Calculated properties

crystal & space group & functional & average volume per atom [A^3/atom] & observed \\
\hline
calcite-type AlBO3 & - & DFT-HSE06 & 7.9 & volume 7.91 Å³/atom (diffraction) \\
B1 Mg2 N3 Zn1 & P6_3/mmc, no. 194 & DFT-r2SCAN & 12.1 & - \\
As1 Pd4 Si1 & Pnma, no. 62 & DFT-r2SCAN & 14.9 & - \\
ZnGaPS & Pmm2 & r2SCAN+rVV10 & 19.9 & - \\
Ba1 Pd5 Sb2 & Immm, no. 71 & DFT-r2SCAN & 21.0 & - \\
Hg1 Mg1 S4 Zn2 & I-42m, no. 121 & DFT-r2SCAN & 21.8 & - \\
Nb2 O6 Pb1 & C2/c, no. 15 & DFT-HSE06 & 13.2 & Nb2 O6 Pb1 (R3m): volume 13.62 Å³/atom (diffraction) \\
Bi1 Se1 Te1 & C2/m, no. 12 & r2SCAN+rVV10 & 32.9 & - \\
Co1 O8 P2 Sr1 Zn1 & P-1, no. 2 & r2SCAN+U & 11.9 & - \\
C4 Ti1 V5 & C2/m, no. 12 & DFT-r2SCAN & 10.5 & - \\
As7 Cr1 Cu20 O40 & P1, no. 1 & r2SCAN+U & 11.5 & - \\
C1 Y1 & C2/m, no. 12 & DFT-r2SCAN & 18.1 & - \\
Ag1 Cd2 In1 Se4 & I-42m, no. 121 & DFT-HSE06 & 28.6 & - \\
Cu1 Li5 N3 Ni2 & Amm2, no. 38 & DFT-r2SCAN & 11.4 & - \\
GaCrSbO6 & P42nm & r2SCAN+U & 10.3 & - \\
CsGaSe3 & P21/c & r2SCAN+rVV10 & 31.7 & volume 32.34 Å³/atom (diffraction) \\